rev-vdW-DF2 predicts that VSnSe4 (space group P2/m) has a near-Fermi-level density of states (DOS, window half-width ≈ 0.4 eV) of 0.627 states/eV per atom, a spin polarization near the Fermi level of 28.74 % and a largest atomic spin magnetic moment of 0.702 Bohr magnetons.

PBEsol predicts that the (111) surface of LaIn3 (space group Pm-3m) (5.4 Å film) has an electron work function of 3.47 eV.

PBEsol predicts that a neutral Ba vacancy in cubic BaSnO3 (space group Pm-3m) (35-atom cell) has an average outward displacement of the defect's nearest neighbors of 0.129 angstrom and a largest atomic shift in the host crystal of 0.148 angstrom.

PBE predicts that the (110) face of nickel silicide (Ni2Si) (space group Fm-3m) (16.9 Å thin film) has a near-Fermi-level density of states (DOS, window half-width ≈ 0.2 eV) of 0.572 states/eV per atom.

GFN1-xTB (tight binding) gives Ga substituting for Si (site 3 of 7) in Si7CGe6 (space group Cm) (14.3% Ga) a near-Fermi-level density of states (DOS, window half-width ≈ 0.4 eV) of 0.230 states/eV per atom.

MACE-MPA-0 (machine-learned potential) predicts that a neutral vacant Be site (Va_Be) in wurtzite BeO (space group P6_3mc) (36-atom simulation cell, Be-rich chemical potentials) has a formation energy of 8.00 eV.

PBEsol gives HfZrGe2O8 (space group P2) (remark: doubtful) an average electron effective mass of 1.47 mₑ.

HSE06@PBE predicts that orthorhombic BiNbO4 has a calculated largest eigenvalue gap in the neighborhood of the Fermi level of 4.529 eV and a calculated energy gap between occupied and unoccupied states of 4.529 eV. Experiment gives it an optical gap of 3.08 eV (at an unstated temperature, by diffuse reflectance, on a polycrystal).

r2SCAN predicts that the (100) face of tungsten titanium oxide (WTiO4) (space group Imm2) (6.0 Å thin film) (remark: doubtful: it includes the strain energy of another functional's geometry) has a surface energy σ of 0.61 J/m².

PBE predicts that the (100) face of indium gallium phosphide (InGaP2) (space group Pmn2_1) (8.0 Å thin film) (remark: doubtful: it includes the strain energy of another functional's geometry) has a surface energy σ of 0.53 J/m².

PBE predicts that the (11-20) surface of MgHgZnTe3 (space group P3m1) (9.0 Å film) has a surface energy σ of 0.26 J/m².

PBE predicts that 4H-ZnS (11-20) (3.8 Å thin film) has a surface energy σ of 0.31 J/m².